At the revTPSS level, Pb₃ZnSe₄ (P3m1) shows a calculated E_g of 0.8 eV. According to DFT (PBE), RbCuMnS2 (I-4m2) (-4.5% biaxial strain in the (001) plane) has an atomic volume of 21 A^3/atom. According to r2SCAN+D4, In₃GaSe₄ (Pm) (-2.4% [100] uniaxial strain) has a hole effective mass (harmonic mean over directions) of 0.226 m_e. According to rev-vdW-DF2, CuInSn (I4mm) (remark: doubtful) has an average Fermi velocity of 10.08 10⁵ m/s. According to DFT (PBEsol), InGa2N3 (Cm) (-3% biaxial strain in the (001) plane) has an elastic strain energy of 22.31 meV atom⁻¹ and a mean in-plane stress (negative in compression) of -9.307 GPa. According to HSE06@PBE, InGa₂P₃ (Imm2) has a calculated direct band gap of 2.084 eV. At the DFT (LDA) level, WMo₃Se₅Te₃ (P3m1) (at 2 GPa) shows a calculated direct band gap of 0.750 eV. According to DFT (PBE), HfSnSi₂O₈ (I4̄m2) (+3% [100]/[001] shear strain) has an elastic strain energy of 2.844 meV atom⁻¹ and a shear stress σ_s of 2.742 GPa. According to DFT (PBE), WMnP₂Br₂ (P6̄m2) (in the unit cell of WMoP₂Br₂) has a magnetic moment per atom of 0.8 μ_B/atom. According to DFT (PBEsol), SrSc₂TiO₆ (Imm2) has a ρ of 4.361 g/cm³, a ⟨d_NN⟩ of 1.971 Å, an a-axis lattice constant of 5.818 Å, a lattice parameter b of 7.820 Å, a c-axis lattice parameter of 5.380 Å and a mean Sr-site bond distance (CN = 5) of 2.503 Å. According to PW91, Cu₂InGaO₄ (P3̄m1) has an electron band mass of 0.45 m_e. According to RPBE, La2FeAlO6 (P4/mmm) (at 6 GPa) (remark: doubtful) has a max. atomic spin moment m_s of 2.322 Bohr magnetons. According to MACE-MPA-0 (machine-learned potential), CrNbN₂ (P4/mmm) (+0.8% [001] uniaxial strain) has an elastic strain energy of 0.769 meV atom⁻¹ and a stress along the uniaxial loading direction (positive for tension) of 3.018 GPa. At the PBE+U level, Cs4Mn2O5 (Cm) shows a magnetic moment per atom of 0.7 μ_B/atom. According to PET-OMat-S (machine-learned potential), Sr2HfTiO6 (I4/m) (+2.4% biaxial strain in the (001) plane) has an elastic strain energy of 13.06 meV atom⁻¹ and a mean in-plane stress (negative in compression) of 6.477 GPa. At the EAM (force field) level, W₇Mo (P4̄m2) (+2% [110] uniaxial strain) shows an atomic volume of 17 A^3/atom. At the DFT (r2SCAN) level, TlMnO₂F₂ (C2/c) shows a max. atomic spin moment m_s of 3.790 Bohr magnetons. According to PW91, RuNiAl₂ (P4/mmm) has a compression modulus of 184 GPa. According to DFT (PBEsol), Sc₅AlN₆ (P2/m) has an atomic volume of 11 A^3/atom. At the revPBE level, an ultrathin sheet of GeBiSbTe₄ shows a hole effective mass (harmonic mean over directions) of 0.347 m_e. According to DFT (PBE), TiNbCN (R3m) (+1.12% [11̄00]/[0001] shear strain) has a ⟨d_NN⟩ of 2.157 Å, a shortest center-to-vertex distance in the Nb coordination polyhedron of 2.189 Å and a maximum first-shell bond length around niobium of 2.242 Å. At the PET-OMat-S (machine-learned potential) level, GaAlPSb (R3m) ((101̄0)-plane biaxial strain: +1.5%) shows a lowest zone-centre optic mode frequency (negative when imaginary) of 70.01 cm-1. According to DFT (r2SCAN), In₄GaBSb₆ (Cm) has an average DOS within approximately ±0.4 eV of the Fermi level of 0.074 states/eV per atom. At the DFT (LDA) level, Hf₃TiO₈ (Immm) shows a calculated E_g of 2.6 eV. According to CHGNet 0.3.0 (machine-learned potential), YTi4Cu3O12 (Im-3) (-0.8% uniaxial strain along [111]) has an elastic strain energy of 0.343 meV atom⁻¹ and a stress along the uniaxial loading direction (positive for tension) of -1.392 GPa. According to DFT (PBEsol), CdZn₃Te₄ (P3m1) (remark: doubtful) has an average ε_∞ of 8.996 and a directionally averaged long-wavelength refractive index of 2.999. According to PBE+U, EuIrP (P2₁3) has an E_f of -1.0 eV per atom. According to PBE+D3(BJ), ZnSiN2 (R-3m) has a calculated direct band gap of 2.930 eV. According to DFT (PBE), NbVCo₆ (R3m) has an a-axis lattice constant of 5.075 Å and a c-axis lattice parameter of 36.95 Å. Measurements on ZrO2 (Fm-3m) find a volume of 11.34 Å³/atom (diffraction). According to WC, cubic ZrO2 (Fm-3m) has an atomic volume of 11 A^3/atom. At the DFT (PBEsol) level, Co₅Ag₂Cu (P3m1) ((0001)-plane biaxial strain: -1.5%) shows an atomic volume of 12 A^3/atom. At the DFT (PBE) level, PbCdTe₂ (R3̄m) shows a ρ of 7.473 g/cm³, a ⟨d_NN⟩ of 3.129 Å, an a-axis lattice constant of 4.492 Å, a c-axis lattice parameter of 21.93 Å and a mean Te-site bond distance (CN = 6) of 3.175 Å.